Gd2CCl (space group R-3m), (11-20)-oriented surface, 7.3 Å thick | HSE | net magnetization: 3.75 μ_B/atom
Sc8N5 (space group R-3m) | r²SCAN | length of lattice vector a: 3.213 angstrom | c-axis length: 63.50 angstrom
Rh3YB2 (space group P6/mmm), N replacing B, 1 of 12 replaced | GGA-PBEsol | density of states within about 0.4 eV of the Fermi energy: 0.378 states/eV per atom
Ta2BaO6 (space group P-31m), (11-20)-oriented surface, 10.7 Å thick | BLYP | VBM depth below vacuum: 6.73 eV
Ta2O5 (space group Pmmn), Al substituting for Ta, 6.25% Al | r²SCAN (remark: doubtful: the moment doesn't fit the electron count, so bands are partly filled on this k-mesh) | calculated largest gap near E_F: 1.597 eV | calculated energy of the lowest unoccupied state relative to the highest occupied state: 0.000 eV [experiment: undoped Ta2O5 (orthorhombic): band gap 4.1 eV]
famatinite-type Cu3AsSe4, W replacing Cu (site 2 of 2), 1 of 12 replaced | LDA (remark: doubtful: it includes the strain energy of another functional's geometry) | ΔE_sub: 0.95 eV
SrBeAsH (space group P3m1), (11-20) surface, 9.9 Å film | MS-B86bl | VBM depth below vacuum: 3.98 eV
ordered Sc0.25Ga0.125Al0.625N (space group Cm), neutral Ga self-interstitial, pure-element reservoirs, 32-atom supercell | HSE (remark: doubtful: it includes the strain energy of another functional's geometry) | formation energy E_f: 8.44 eV
CaBiO2I (space group Cmcm), F substituting for O, 1 in 12 | HSE (remark: doubtful: it includes the strain energy of another functional's geometry) | ΔE_sub: 0.62 eV
Cu2NiTi, (001) slab, approximately 10 Å in thickness, {001}-oriented with respect to the parent tetragonal axes | GGA-PBEsol | workfunction: 4.82 eV
Ir3Ru (space group P63/mmc), (0001)-oriented surface, 10.9 Å thick | GGA-PBEsol | density of states within about 0.2 eV of the Fermi energy: 1.179 states/eV per atom
InAu3 (space group Pmmn), (001)-oriented surface, 10.3 Å thick | GGA-PBEsol | density of states within about 0.2 eV of the Fermi energy: 0.360 states/eV per atom
InAg2Y3 (space group P4/mmm), (101)-oriented surface, 13.7 Å thick | TM | density of states within about 0.2 eV of the Fermi energy: 0.907 states/eV per atom
Tl3SCl (space group C2/m), Pb replacing Tl (next to 3 S), 1 of 18 replaced | r²SCAN+rVV10+SOC | ΔE_sub: 0.25 eV
FeRuTaSc (space group F-43m) | GGA-PBEsol (remark: doubtful) | density of states within about 0.4 eV of the Fermi energy: 0.387 states/eV per atom
CaOBr, Cl replacing Br in a sheet, 1 of 8 replaced | HISS (remark: doubtful) | VBM depth below vacuum: 8.70 eV
Ba2Pd4ZnIn3 (space group C222), neutral Pd-on-In antisite (4-fold site), 30-atom cell, from the pure elements | r²SCAN | formation energy E_f: 0.54 eV
GeS2 (space group P42/nmc), Co replacing Ge, 1 of 8 replaced | rev-vdW-DF2 | M_tot per cell: 3.006 μB | largest atomic spin magnetic moment: 1.709 μB
NbTaHf (space group P3m1), (11-20)-oriented surface, 11.7 Å thick | r²SCAN | workfunction: 4.56 eV
SnAl2Sr3O9 (space group P-3m1) | MACE-MPA-0 (machine-learned potential) | heat of formation: -2.62 eV/atom
Cu4La4S7O (space group R3m) | GGA-PBEsol (remark: doubtful) | hole conductivity effective mass (directional harmonic mean): 1.972 m_0
Ti2HfSiO8 (space group Imm2) | SevenNet-0 (machine-learned potential) | heat of formation: -3.01 eV/atom
In4Ga3P6As (space group Imm2), Sn substituting for P (site 6 of 6), 1 in 12 | AM05 (remark: doubtful: it includes the strain energy of another functional's geometry) | ΔE_sub: 1.56 eV
GaPdO2 (space group R-3m), (10-10)-oriented surface, 8.4 Å thick | HSE | workfunction: 5.76 eV
Au2Nb3 (space group I4/mmm) | BLYP | density of states within about 0.4 eV of the Fermi energy: 0.679 states/eV per atom
ordered Rb1.5Na0.5WO4 (space group P-3m1), Cl replacing O (2-fold site), 1 of 24 replaced | HSE12 (remark: doubtful: differences from other cells or methods may come from unequal k-meshes, smearings or other settings) | largest atomic spin magnetic moment: 0.294 μB
SnAgPd4 (space group C2/m), (100)-oriented surface, 16.8 Å thick | GGA-PBEsol | workfunction: 4.61 eV
Ag2Se (space group Pnma) | GGA-PBEsol | V/N: 19.4 A^3/atom [experiment: Ag2Se (P212121): volume 19.80 Å³/atom (diffraction)]
AlInBP3 (space group Pmn21), (110)-oriented surface, 10.5 Å thick | PET-OMat-S (machine-learned potential) | surface energy: 0.88 J/m2
CuC2NH2Br (space group P-1), isolated sheet, 2 ML | HSE06+D3 | VBM depth below vacuum: 5.34 eV
MgRbSb (space group P4/nmm), (100)-oriented surface, 21.8 Å thick | HSE | calculated min. direct gap: 1.545 eV
CuYSrSeTe2 (space group Cmcm) | PET-OMat-S+D3(BJ) (machine-learned potential) | heat of formation: -1.34 eV/atom